compound  symmetry  case  theory  remark  result  experiment
Hf2GaN  R-3m  -  PET-OMat-S (machine-learned potential)  -  V/N 15.6 Å³ per atom  -
t-hafnium oxide  -  -  GGA-PBEsol  -  effective mass of electrons 0.85 m_e  -
Ag8CuIn3  P3m1  -  r²SCAN  -  density of states N(E) averaged over approximately EF ± 0.4 eV 0.286 states/eV per atom  -
Al4Pd2Sc3  P-6  -  GGA-PBEsol  -  minimum optical phonon frequency ω_min at the Γ point (imaginary modes negative) 123.4 cm^-1  -
As2Bi6Sc3Y5  R-3m  -  DFT-LDA  doubtful: it includes the strain energy of another functional's geometry  formation energy from the elements -0.98 eV atom⁻¹  -
ordered MnSe0.2Te0.8  I-4m2  ferromagnetically ordered  HSE  -  magnetization M 2.50 Bohr magnetons per atom  -
F6SrTe  C2/m  -  PET-MAD-S 1.6 (machine-learned potential)  -  formation energy from the elements -2.90 eV atom⁻¹  -
pyrite-type platinum dioxide  -  under biaxial strain of -2.4% in the (111) plane  mBEEF  -  ΔE vs. the undeformed cell 23.53 meV/atom; direction-averaged in-plane stress σip (positive for tension) -16.06 GPa  -
C6H6In2F2O4  P-1  at 1 GPa  HSE06+D3  -  effective mass of electrons 0.90 m_e  -
Y3Co7Pt2  R-3m  -  PBEsol+DMFT  -  largest persistent d-electron local moment in the paramagnet 0.642 μ_B; largest instantaneous d-shell magnetic moment 1.578 μ_B; quasiparticle mass enhancement 1/Z 1.991  -
NbCo2B4  Immm  -  HSE  -  formation energy from the elements -0.41 eV atom⁻¹  -
Pb3Se5Sn2  I4/mmm  -  HSE  doubtful: the gap is so narrow that the bands may be crossed or inverted  calculated E_gap 0.14 eV  -
Fe4Ge4Hf2Zr  Immm  -  GGA-PBEsol  -  calculated E_gap 0.00 eV  -
HfS2Se2W  P-3m1  -  rVV10  -  minimum optical phonon frequency ω_min at the Γ point (imaginary modes negative) 25.69 cm^-1  -
Co5CuGe3  P6_3/mcm  -  PET-OMat-S (machine-learned potential)  -  single-crystal elastic constant C44 34.40 GPa; polycrystalline Poisson's ratio ν (Hill average) 0.369; polycrystalline longitudinal sound velocity 5.273 km/s; transverse sound velocity vt of the polycrystalline aggregate 2.401 km/s; elastic-constant Debye temperature TD 354.3 K  -
As2S2Se  R-3m  under biaxial strain of -0.75% in the (0001) plane  PET-MAD-S 1.6+D3(BJ) (machine-learned potential)  -  ΔE vs. the undeformed cell 0.830 meV/atom; direction-averaged in-plane stress σip (positive for tension) -0.861 GPa  -
chalcopyrite magnesium silicon phosphide  I-42d  under uniaxial strain of -4.5% in the [110] direction, other dimensions fixed  HSE  -  calculated E_gap 1.96 eV  unstrained MgSiP2 (I-42d): band gap 2.2 eV
GePb2Se4  P2_1/m  constrained to the Ba2GeSe4 lattice  GGA-PBEsol  -  mh* (harmonic average over directions) 0.451 m_e  -
MnNiS2  R-3m  -  PET-OMat-S (machine-learned potential)  -  V/N 15.8 Å³ per atom  -
BeCd3Se4  R3m  -  GW (G0W0 from r²SCAN)  -  calculated minimum direct band gap 1.892 eV  -
Al6HfTiZn4  I-42m  -  GGA-PBEsol  -  density of states N(E) averaged over approximately EF ± 0.4 eV 0.428 states/eV per atom  -
molybdenum trisulfide  Pnma  -  rev-vdW-DF2  -  effective mass of electrons 1.08 m_e  -
Ag2Ga2STe3  Pm  P1 ordered phase, 50% dissimilar pairs  HSE  doubtful: it includes the strain energy of another functional's geometry  formation energy from the elements -0.31 eV atom⁻¹  -
In2Zr2Se3S3  Pm  -  r²SCAN  -  a-axis length 6.629 Å; length of lattice vector b 6.420 Å; c-axis lattice parameter 6.670 Å; volumetric mass density 5.017 g cm⁻³; average distance from each atom to its closest neighbor 2.667 Å; cell angle beta (conventional cell) 119.7 °  -
AsHSr  R3m  -  vdW-DF-cx  -  calculated minimum direct band gap 1.654 eV  -
Co3Ga6Ni2Rh  I4/mmm  -  MACE-MPA-0 (machine-learned potential)  -  single-crystal elastic constant C44 80.26 GPa; polycrystalline Poisson's ratio ν (Hill average) 0.365; polycrystalline longitudinal sound velocity 5.069 km/s; transverse sound velocity vt of the polycrystalline aggregate 2.339 km/s; elastic-constant Debye temperature TD 337.7 K  -
CdPb4Te5  C2/m  -  MACE-MPA-0 (machine-learned potential)  -  V/N 33.9 Å³ per atom  -
Au2Cs3NaSb2  Pm  -  PBEsol+D3  doubtful: it includes the strain energy of another functional's geometry  formation energy from the elements -0.39 eV atom⁻¹  -
Ta3Ir3Ge2Si  P-62m  -  optB88-vdW  doubtful: it includes the strain energy of another functional's geometry  formation energy from the elements -0.38 eV atom⁻¹  -
FMgPSr  P4/nmm  -  r²SCAN+rVV10  -  effective mass of electrons 0.45 m_e  -
Mg2PbS3  P3m1  -  HSE  -  volumetric mass density 3.709 g cm⁻³; average distance from each atom to its closest neighbor 2.514 Å; a-axis length 4.073 Å; c-axis lattice parameter 10.97 Å; average distance from the Mg site to its 4 nearest neighbors 2.469 Å  -
NbNi3  R-3m  -  SevenNet-0 (machine-learned potential)  -  formation energy from the elements -0.30 eV atom⁻¹  NbNi3 (Pmmn): formation enthalpy -130 kJ/mol (give or take 0.049, by calorimetry)